Calculated properties

| Crystal | Space group | Case | Theory | Remark | Result | observed |
|---|---|---|---|---|---|---|
| Ga3Sr2Zn6 | - | (10-10) surface slab, about 13 Å thick, orientation given in the ordered crystal's axes, with thallium in place of the outermost gallium | DFT (LDA) | - | D(E) averaged from about 0.2 eV below to about 0.2 eV above EF 0.368 states/eV per atom | - |
| TiMo2Se2Te4 | P3m1 | Bi substituting for Te (site 2 of 4), 1 in 16 | rVV10 | doubtful: the moment doesn't fit the electron count, so bands are partly filled on this k-mesh | total magnetic moment per cell 0.875 μB; largest single-site spin moment (m_max) 0.103 μB | - |
| Al2Co3Ga | No. 123 | (110) surface plane, 4.0 Å thick | DFT-HSE06 | doubtful | magnetic moment per atom 0.81 Bohr magnetons per atom | - |
| Ag2BaIn4Pd | No. 166 | - | DFT-r2SCAN | - | D(E) averaged from about 0.4 eV below to about 0.4 eV above EF 0.388 states/eV per atom | - |
| L10 CoNi | No. 123 | (110) surface plane, 6.9 Å thick | DFT-PBEsol | - | D(E) averaged from about 0.2 eV below to about 0.2 eV above EF 1.323 states/eV per atom; spin polarization around the Fermi energy -76.36 %; largest single-site spin moment (m_max) 1.847 μB | - |
| Ag2ScZn | No. 63 | (001) surface plane, 4.6 Å thick | DFT-r2SCAN | - | mean nearest-neighbour distance 2.737 Å; z_max − z_min of the slab's atomic positions 2.872 Å; separation of the closest pair of atoms 2.724 Å | - |
| NbCoNi3Ag | R3m | - | DFT-r2SCAN | - | D(E) averaged from about 0.4 eV below to about 0.4 eV above EF 0.830 states/eV per atom; ΔH_mix relative to NbCo4Ag (F-43m) and NbNi4Ag (F-43m) 46.32 meV/atom | - |
| BaSc4Al5 | P4/mmm | Zn substituting for Al (site 3 of 3), 1 in 20 | DFT-r2SCAN | - | lattice constant a 3.487 Å; length of lattice vector c 17.82 Å; average nearest-neighbor distance at the 14-coordinate dopant site 3.125 Å; relative variation of the volume per atom -0.192 % | - |
| Nb2WAlC2 | P3m1 | neutral W vacancy (6-fold site), 48-atom cell, from the pure elements | r2SCAN+SOC | - | defect formation enthalpy ΔHf 1.29 eV | - |
| In2GaAlAs4 | I-42m | Si substituting for Ga, 1 in 5 | DFT-r2SCAN | - | lattice constant a 5.881 Å; length of lattice vector c 11.85 Å; average nearest-neighbor distance at the 4-coordinate dopant site 2.419 Å; relative variation of the volume per atom 0.535 % | - |
| Al6La2Zn3 | No. 157 | point defect Zr_La, substitution level 1/6 | r2SCAN+SOC | doubtful: it includes the strain energy of another functional's geometry | ΔE_sub 1.38 eV | - |
| O4WZn2 | No. 15 | point defect S_O (3-fold site), substitution level 1/16 | rev-vdW-DF2 | - | calculated widest band gap in the vicinity of the Fermi level 1.067 eV; calculated HOMO-LUMO energy gap ΔEHL 1.067 eV | - |
| SrAu2SnS4 | I222 | - | SevenNet-l3i5 (machine-learned potential) | - | E_f -0.69 eV atom⁻¹ | - |
| Ge2IrLaMg | No. 119 | (100) surface plane, 8.3 Å thick | DFT-r2SCAN | - | mean nearest-neighbour distance 2.624 Å; z_max − z_min of the slab's atomic positions 6.697 Å; separation of the closest pair of atoms 2.457 Å | - |
| Ag2CaGeS4 | No. 23 | - | GW (G0W0 from HSE06) | - | E_onset (α = 10 μm⁻¹) 3.615 eV; reflectance at 589 nm 19.30 %; refractive index at 589 nm 2.567; imaginary refractive index (589 nm) 0.010; refractive index at 193 nm 2.556; imaginary refractive index (193 nm) 1.437 | - |
| Cu4Ru4V | No. 139 | - | DFT-PBEsol | - | D(E) averaged from about 0.4 eV below to about 0.4 eV above EF 0.894 states/eV per atom | - |
| AlB2-type chromium diboride | - | point defect Al_Cr, dopant: Al, 25% | DFT-r2SCAN | - | D(E) averaged from about 0.4 eV below to about 0.4 eV above EF 0.278 states/eV per atom; spin polarization around the Fermi energy 36.02 %; total magnetic moment per cell 5.811 μB; largest single-site spin moment (m_max) 2.043 μB | - |
| Ge2Si | No. 20 | - | DFT (LDA) | - | calculated band-gap energy 0.66 eV | - |
| Ca5SrZn4 | No. 123 | (110) surface plane, 7.8 Å thick | DFT-r2SCAN | - | work function Φ 2.91 eV | - |
| rhombohedral LaAlO3 | R-3c | Ti substituting for La, 1 in 8 | DFT-PBEsol | - | calculated widest band gap in the vicinity of the Fermi level 2.710 eV; calculated HOMO-LUMO energy gap ΔEHL 0.000 eV | undoped LaAlO3 (R-3c): band gap 5.6 eV (single crystal, optical measurement) |
| Au3BaGe | No. 129 | - | DFT-r2SCAN | doubtful: the k-mesh, or the interpolation on it, may be too coarse | lattice constant a 6.489 Å; length of lattice vector c 5.566 Å | - |
| AlCoIrTa | No. 160 | - | DFT-r2SCAN | - | lattice constant a 4.328 Å; length of lattice vector c 10.59 Å | - |
| LaCoIn5 | P4/mmm | Zr substituting for La, 1 in 4 | DFT (LDA) | - | D(E) averaged from about 0.4 eV below to about 0.4 eV above EF 0.487 states/eV per atom | - |
| tetragonal Ge3Ru2 | - | point defect Mo_Ge (5-fold site), dopant: Mo, 8.33% | DFT-HSE06 | - | calculated widest band gap in the vicinity of the Fermi level 0.314 eV; calculated HOMO-LUMO energy gap ΔEHL 0.314 eV; total magnetic moment per cell 2 μB; largest single-site spin moment (m_max) 1.211 μB | undoped Ge3Ru2 (tetragonal high-temperature phase, P-4c2): band gap 0.34 eV (high-temperature phase, gap derived from resistivity, resistivity vs temperature) |
| CdF8H4Sr | No. 22 | - | SevenNet-l3i5 (machine-learned potential) | - | incompressibility 54 GPa | - |
| I6KScTl2 | No. 146 | neutral point defect V_Tl (site 1 of 2), 30-atom supercell | DFT-HSE06 | - | calculated widest band gap in the vicinity of the Fermi level 2.603 eV; calculated HOMO-LUMO energy gap ΔEHL 0.447 eV; total magnetic moment per cell 1 μB; largest single-site spin moment (m_max) 0.201 μB | - |
| B4Co2V | No. 71 | - | DFT-r2SCAN | - | calculated band-gap energy 0.00 eV | - |
| AgSbS2 | Pnma | - | PET-OMAD-S (machine-learned potential) | - | isotropic shear modulus μ (Hill approximation) 15.35 GPa; E_VRH 41.15 GPa; polycrystalline Poisson's ratio ν (Hill average) 0.341; longitudinal wave velocity of the polycrystalline aggregate 3.445 km/s; polycrystalline transverse sound velocity 1.694 km/s; Debye temperature ΘD from the average sound velocity 199.7 K | - |
| ZnBi2F12 | - | neutral F vacancy (site 1 of 6) in a sheet, 30-atom cell | DFT-PBEsol | doubtful | total magnetic moment per cell 0.500 μB; largest single-site spin moment (m_max) 0.091 μB | - |
| Ag4La5 | No. 12 | (010) surface plane, 6.0 Å thick | DFT-r2SCAN | - | D(E) averaged from about 0.2 eV below to about 0.2 eV above EF 1.093 states/eV per atom | - |
| CrPdP | P-62m | (10-10) surface, 21.9 Å film | DFT-HSE06 | - | work function Φ 4.38 eV | - |
| AgFSrTe | No. 129 | (100) surface plane, 8.6 Å thick | DFT-PBEsol | - | ionization potential (IP) 3.26 eV | - |